At the DFT (PBEsol) level, Ti5Co4Al (P4/mmm) (-3% biaxial strain in the (110) plane) (remark: doubtful) shows an electronic density of states near the Fermi level (within about 0.2 eV) of 1.111 states/eV per atom and an E(ε) − E(0) of 19.23 meV per atom.
According to OFR2, Fe2Sn4Zn (R-3m) (remark: not the ground state) has an electronic density of states near the Fermi level (within about 0.2 eV) of 0.474 states/eV per atom, a spin polarisation in the vicinity of the Fermi level of -17.95 % and a highest spin magnetic moment among all atomic sites of 2.093 Bohr magnetons.
According to r2SCAN meta-GGA, AlMo4Ti (C2/m) (-0.75% [001] uniaxial strain) has a computed energy band gap of 0.00 eV.
At the TM level, NaLiV2S4 (P-3m1) shows a formation energy from the elements of -1.23 eV atom⁻¹.
At the DFT (PBEsol) level, LaN2 (Fm-3m) shows a V/N of 15.8 Å3/atom.
At the CAM-B3LYP level, Cd4MgS8Zn3 (P3m1) shows a computed energy band gap of 5.15 eV.
According to DFT (PBEsol), Cd4SSe2Te (P-4m2) (-1% [001] uniaxial strain) has an effective mass of electrons of 0.05 mₑ.
At the DFT (PBEsol) level, TaCoAg (Cmcm) shows a computed energy band gap of 0.00 eV.
According to DFT (PBEsol), anti-CdI2-type OTi2 has an electronic density of states near the Fermi level (within about 0.2 eV) of 0.363 states/eV per atom and a mean magnitude of the group velocity on the Fermi surface of 3.697 10⁵ m/s.
According to PBEsol+SOC, Fe2Sc2Zn (Immm) has an electronic density of states near the Fermi level (within about 0.2 eV) of 1.030 states/eV per atom, a highest spin magnetic moment among all atomic sites of 1.244 Bohr magnetons and a maximum absolute site-resolved orbital moment m_orb of 0.044 Bohr magnetons.
At the DFT-LDA level, C16H16N2Te4 (P-1) (remark: doubtful) shows a direction-averaged hole mass mh (harmonic mean) of 1.569 mₑ.
According to r2SCAN meta-GGA, AlPtV (P63/mmc) (ferromagnetic (10-10) planes stacked antiferromagnetically) has a V/N of 14.9 Å3/atom.
According to PET-OMat-S+D3(BJ) (machine-learned potential), C36H32O4 (P-1) (pressure: 2 GPa) has a V/N of 8.2 Å3/atom. In the lab, C36H32O4 (P-1) at ambient pressure shows a volume of 9.75 Å³/atom (293 K, diffraction).
According to DFT (PBEsol), AuCs2K3O2Te (P-4m2) has a modulus of rigidity (Hill average) of 8.67 GPa, a Young's modulus (Voigt–Reuss–Hill average) of 22.98 GPa, an elastic modulus C11 of 38.58 GPa, an elastic modulus C12 of 8.72 GPa and an elastic modulus C13 of 13.15 GPa.
At the optB88-vdW level, Mo2VReS8 (Imm2) (-1.2% biaxial strain in the (010) plane) shows a computed direct band gap of 1.305 eV.
According to RPA@r2SCAN, FeTi2V3 (R-3m) has a formation energy from the elements of -0.13 eV atom⁻¹.
According to optPBE-vdW, GaMn4Os (C2/m) (remark: doubtful: it includes the strain energy of another functional's geometry) has a formation energy from the elements of -0.01 eV atom⁻¹.
At the rVV10 level, MoN6W5 (P3m1) shows an electronic density of states near the Fermi level (within about 0.4 eV) of 0.676 states/eV per atom.
According to MACE-MPA-0 (machine-learned potential), O6SrTeZr (P312) has an elastic modulus C44 of 32.83 GPa, an isotropic Poisson ratio (VRH) of 0.293, a polycrystalline longitudinal sound velocity of 5.359 km s⁻¹, a transverse sound velocity vt of the polycrystalline aggregate of 2.898 km s⁻¹ and a Debye temperature derived from elastic moduli of 385.5 K.
According to DFT (PBEsol), PbSn2Zn2Te5 (I4mm) has a computed energy band gap of 0.00 eV.
At the PET-MAD-S 1.6 (machine-learned potential) level, PdGeS (Pca21) (+0.75% biaxial strain in the (010) plane) shows a V/N of 17.5 Å3/atom.
According to PBEsol+D3, CsKSe4Tl2 (I4) (remark: doubtful: it includes the strain energy of another functional's geometry) has a formation energy from the elements of -0.79 eV atom⁻¹.
At the r2SCAN meta-GGA level, Ba6CuMg (I4/mmm) shows a V/N of 50.5 Å3/atom.
At the r2SCAN meta-GGA level, CV2Zr (Cmcm) (in the TaV2C lattice) shows an electronic density of states near the Fermi level (within about 0.2 eV) of 0.670 states/eV per atom.
According to DFT (PBEsol), Ru3Ta2 (C2/m) has a V/N of 15.1 Å3/atom.
At the DFT (PBEsol) level, CoNi2Ru (Imm2) (+1.5% [001] uniaxial strain) shows a net spin moment of 0.80 μB/atom.
According to SevenNet-0 (machine-learned potential), Al6Cu3Pt (P3m1) has a modulus of rigidity (Hill average) of 21.10 GPa, a Young's modulus (Voigt–Reuss–Hill average) of 59.70 GPa, an elastic modulus C11 of 148.4 GPa, an elastic modulus C12 of 104.7 GPa, an elastic modulus C13 of 89.90 GPa and an elastic modulus C33 of 187.0 GPa.
At the PBEsol+DMFT level, SeTeV (P-3m1) (in the MoSeTe lattice) shows a maximum long-time d-shell magnetic moment in the paramagnetic phase of 0.763 Bohr magnetons, a maximum short-time (τ = 0) d-shell moment of 2.007 Bohr magnetons and a quasiparticle mass enhancement of 1.654.
According to WC, Co2Pt (P-3m1) (+2% (0001) biaxial strain) has a mean biaxial stress (tension positive) of 8.767 GPa.
According to LMBJ, PbS2Te3Zn4 (Cm) has a computed energy band gap of 2.20 eV.
At the vdW-DF-cx level, CrGeO4 (P-421m) (in the MoGeO4 lattice) shows a net spin moment of 0.33 μB/atom.
According to r2SCAN meta-GGA, AlIr2V (Fm-3m) has a net spin moment of 0.50 μB/atom.